Calculated properties

Formula  Space group  Case  Functional  Mean atomic volume [Å³ per atom]  measured
double perovskite strontium magnesium tungstate  I4/m  -3% biaxial strain parallel to (001)  DFT-PBEsol  12.0  -
LiCo2O3  C2/c  -  MACE-MPA-0 (machine-learned potential)  9.2  -
cubic perovskite cesium cadmium fluoride  -  +2% strain applied along the [110] axis  DFT-PBE  19.0  -
CdMgS2  P3m1  -  CHGNet 0.3.0 (machine-learned potential)  24.7  -
Pd5NiTe6  P-3m1  -0.75% uniaxial strain along [0001]  DFT-PBE  21.4  -
GdH3O3  P6_3/m  +1% biaxial strain parallel to (0001)  DFT-PBE  9.3  unstrained GdH3O3 (P63/m): volume 9.00 Å³/atom (diffraction)
Ba-122 (Ba-122)  -  -1.6% strain applied along the [001] axis  DFT-PBEsol  18.7  unstrained BaFe2As2 (I4/mmm): volume 20.43 Å³/atom (293 K, diffraction)
GaB5N5P  Amm2  -  PBE+D3(BJ)  10.6  -